Formula; Space group; Functional; V/N [Å^3/atom]; experiment
Ni3GeSi; P-6m2; PBEsol; 12.1; -
orthorhombic perovskite CaVO₃; -; r2SCAN; 10.6; -
TaVB₄; P6/mmm; r2SCAN; 8.4; -
CaLaCuGa; F-43m; PET-MAD-S 1.6 (machine-learned potential); 24.3; -
InGaSe2; P4/mmm; HSE06; 23.1; -
Nb₂WMo₆; C2/m; PBEsol; 15.8; -
La5AuSn2; Pbam; PBEsol; 31.4; -
Ni₃PtAg₅; Imm2; r2SCAN; 14.9; -
Bi₂O₂Se; C2/c; MACE-MPA-0 (machine-learned potential); 20.5; Bi2O2Se (I4/mmm): volume = 18.49 Å³/atom (diffraction)
AlP; P4₂/mnm; HSE06; 21.5; -
Na2Li2IrO4; C2/m; PBEsol; 11.2; -
ordered MgSe₀.₅Te₀.₅; I4̄2d; PET-OMat-S (machine-learned potential); 30.5; -
CsTcF6; R-3m; r2SCAN; 18.1; -
Li₃ScBi₂; C2/m; PBEsol; 20.4; -
K₂NaH₃Cl₆; C2/m; PBEsol; 27.6; -
Li₂WO₄-IV; C2/c; PBEsol; 10.3; volume = 10.36 Å³/atom (diffraction)